Task: estimate the GGA-PBEsol result for Ta2N (I41/amd).
Answer: volume 13 Å³/atom

Task: estimate the GGA-PBEsol result for delafossite CuLaO2.
Answer: volume 18 Å³/atom
In experiments on it, the volume is 18.10 Å³/atom (diffraction).

Q: What does RPBE give for ordered Mg0.25Cd0.75 (P-6m2)?
A: The volume is 23 Å³/atom.
Experimentally, Mg0.25Cd0.75 (P63/mmc) has a volume of 21.22 Å³/atom (diffraction).

Task: estimate the BLYP+D3 result for NaMg4LaBi4 (P2/m).
Answer: volume 31 Å³/atom

Q: What does PET-MAD-S 1.6+D3(BJ) (machine-learned potential) give for ordered CdBeS1.5Se0.5 (Pmm2)?
A: The volume is 20 Å³/atom.

Task: estimate the rVV10 result for V2AlC MAX phase (under uniaxial strain of +2.4% in the [11-20] direction).
Answer: volume 12 Å³/atom

Task: estimate the GGA-PBEsol result for fluorite-type NiSi2.
Answer: volume 13 Å³/atom
In experiments on NiSi2 (Fm-3m), the volume is 13.17 Å³/atom (diffraction).

Task: estimate the GGA-PBEsol result for diaboleite (H4Pb2CuO4Cl2) (biaxial ε∥ = +1%, (001) plane).
Answer: volume 14 Å³/atom
When unstrained H4Pb2CuO4Cl2 (P4mm) is measured, the volume is 14.63 Å³/atom (diffraction).

Task: estimate the SevenNet-l3i5 (machine-learned potential) result for ZrMoN2 (P-3m1) (ordered P-3m1 structure with 25% unlike-atom pairs).
Answer: volume 11 Å³/atom

Task: estimate the optB88-vdW result for CuBiSCl2 (Cmcm).
Answer: volume 22 Å³/atom
In the lab, it shows a volume of 21.81 Å³/atom (diffraction).

Task: estimate the r2SCAN+rVV10 result for PbGeO2Te (I4mm) (remark: doubtful: it relaxed to a cell whose proportions differ from the given one's by over 8%).
Answer: volume 19 Å³/atom

Q: What does GGA-PBEsol give for PtAuPd2Zn4 (Pmmm)?
A: The volume is 14 Å³/atom.

Q: What does GGA-PBEsol give for HfSi3C4 (Pm) (at 3 GPa)?
A: The volume is 12 Å³/atom.

Q: What does GGA-PBEsol give for BaLa2ZrO6 (P2_1/c) (under uniaxial strain of -1% in the [010] direction)?
A: The volume is 17 Å³/atom.

Q: What does DFT-LDA give for h-BN?
A: The volume is 9 Å³/atom.
Measurements on BN (P63/mmc) find a volume of 9.04 Å³/atom (diffraction).

Q: What does GGA-PBE give for ordered CoSi0.5Ge0.5 (Pmc2_1) (under uniaxial strain of +1.6% in the [100] direction)?
A: The volume is 13 Å³/atom.

Task: estimate the GFN1-xTB (tight binding) result for Si2GeN4 (P21/m) (+1.2% biaxial strain in the (100) plane).
Answer: volume 12 Å³/atom

Task: estimate the PW91 result for TaW (R-3m).
Answer: volume 18 Å³/atom

Q: What does GGA-PBE give for InAuO (Cmme)?
A: The volume is 22 Å³/atom.

Task: estimate the GGA-PBE result for VTaSi2 (Pmmm).
Answer: volume 14 Å³/atom

Task: estimate the GGA-PBE result for WOS (Cmmm) (+2% uniaxial strain along [100]).
Answer: volume 15 Å³/atom

Task: estimate the GGA-PBE result for Ca4CI4 (I4/mmm) (at 3 GPa).
Answer: volume 28 Å³/atom

Q: What does GGA-PBE give for Cs2PdC2 (P-3m1) (at 2 GPa)?
A: The volume is 28 Å³/atom.
Experimentally, Cs2PdC2 (P-3m1) at ambient pressure has a volume of 29.02 Å³/atom (diffraction).

Q: What does GGA-PBEsol give for CaAl2Si2-type BaCd2As2 (P-3m1)?
A: The volume is 27 Å³/atom.

Task: estimate the GGA-PBEsol result for CuGe2 (I4/mcm) (started as Fmmm).
Answer: volume 16 Å³/atom

Q: What does GGA-PBEsol give for AgInSe2 (R-3m)?
A: The volume is 22 Å³/atom.
In the lab, AgInSe2 (I-42d) shows a volume of 27.00 Å³/atom (diffraction).

Q: What does bond-order (force field) give for zinc-blende GaAs (F-43m) (+1% uniaxial strain along [111])?
A: The volume is 23 Å³/atom.
In the lab, unstrained GaAs (F-43m) shows a volume of 22.59 Å³/atom (diffraction).

Task: estimate the GGA-PBEsol result for GeSi2O6 (C222).
Answer: volume 15 Å³/atom

Q: What does PBE+U give for EuMgF4 (Cmcm)?
A: The volume is 14 Å³/atom.

Task: estimate the MACE-MPA-0 (machine-learned potential) result for ordered Sr0.5Ca0.5TiO3 (I4mm).
Answer: volume 12 Å³/atom

Task: estimate the PET-OMat-S (machine-learned potential) result for ordered Zr0.5Ti0.5O2 (I-4m2) (biaxial ε∥ = +3%, (001) plane).
Answer: volume 13 Å³/atom

Task: estimate the EAM (force field) result for NiCu9 (P-6m2).
Answer: volume 12 Å³/atom